r2SCAN run on ordered NiGe₀.₅Si₀.₅ (Pmc2₁, no. 26), +3% biaxial strain in the (001) plane finished: V/N = 13.0 Å³ per atom
PET-OMAD-S (machine-learned potential) run on CdHg2Te3 (C2), -0.75% uniaxial strain along [100] finished: V/N = 30.0 Å³ per atom
PBEsol run on MnAs (P6₃/mmc, no. 194) finished: V/N = 14.8 Å³ per atom; vs measured: MnAs (Pnma): volume 16.73 Å³/atom (diffraction)
r2SCAN run on HgZn3S3Te (Cm) finished: V/N = 23.1 Å³ per atom
PBE run on cubic perovskite BaTiO₃, at 3 GPa finished: V/N = 12.8 Å³ per atom; vs measured: BaTiO3 (Pm-3m) at ambient pressure: volume 12.86 Å³/atom (diffraction)
PBEsol run on RuCuAl₂ (Cmmm, no. 65) finished: V/N = 13.0 Å³ per atom
r2SCAN run on V₂HfTa₂C₅ (Immm, no. 71), +0.8% biaxial strain in the (010) plane finished: V/N = 10.7 Å³ per atom
r2SCAN run on BaCaTi₂O₆ (R3m, no. 160) finished: V/N = 12.3 Å³ per atom
rev-vdW-DF2 run on GeBiSbS₄ (R3m, no. 160) finished: V/N = 23.8 Å³ per atom
rigid-ion Morse (force field) run on ZrSiO₄ (P2₁, no. 4) finished: V/N = 17.5 Å³ per atom; vs measured: ZrSiO4 (I41/amd): volume 10.94 Å³/atom (diffraction)
r2SCAN+D3(BJ)-ATM run on AlNbO₄ (P-1, no. 2) finished: V/N = 11.9 Å³ per atom
PET-MAD-S 1.6 (machine-learned potential) run on HfTaW₂Mo₂ (Imm2, no. 44) finished: V/N = 17.4 Å³ per atom
PBEsol run on Ag₂PbSnS₄ (C2/m, no. 12), +1.6% uniaxial strain along [100] finished: V/N = 20.3 Å³ per atom
SevenNet-0 (machine-learned potential) run on ordered MnS₀.₅Te₀.₅ (P2₁/m, no. 11), -2.4% uniaxial strain along [001] finished: V/N = 20.3 Å³ per atom
PBEsol run on AlMoC (P31m, no. 157) finished: V/N = 11.8 Å³ per atom
PBEsol run on Y2ReO5 (P4/n) finished: V/N = 12.4 Å³ per atom
PBE run on Sc₂InN₃ (P-3m1, no. 164) finished: V/N = 12.0 Å³ per atom
PBE+D3(BJ) run on BiVS₄ (P2/m, no. 10), -0.75% uniaxial strain along [010] finished: V/N = 20.1 Å³ per atom
PBE run on PtPd₂NiGe₄ (Pm, no. 6), -3% biaxial strain in the (001) plane finished: V/N = 15.6 Å³ per atom
MACE-MPA-0 (machine-learned potential) run on NaZn₂Ge₂ (I4/mmm, no. 139), +1% uniaxial strain along [001] finished: V/N = 19.9 Å³ per atom
PBEsol run on spinel ZnIn₂O₄, -1% uniaxial strain along [110] finished: V/N = 12.7 Å³ per atom
MS2 run on HfGe (F-43m, no. 216) finished: V/N = 27.4 Å³ per atom
r2SCAN run on CaCu5-type SrCu₅ (P6/mmm, no. 191), -3% biaxial strain in the (0001) plane finished: V/N = 15.2 Å³ per atom; vs measured: unstrained SrCu5 (P6/mmm): volume 16.21 Å³/atom (diffraction)
PBEsol run on CdZnGa4O8 (F-43m) finished: V/N = 11.0 Å³ per atom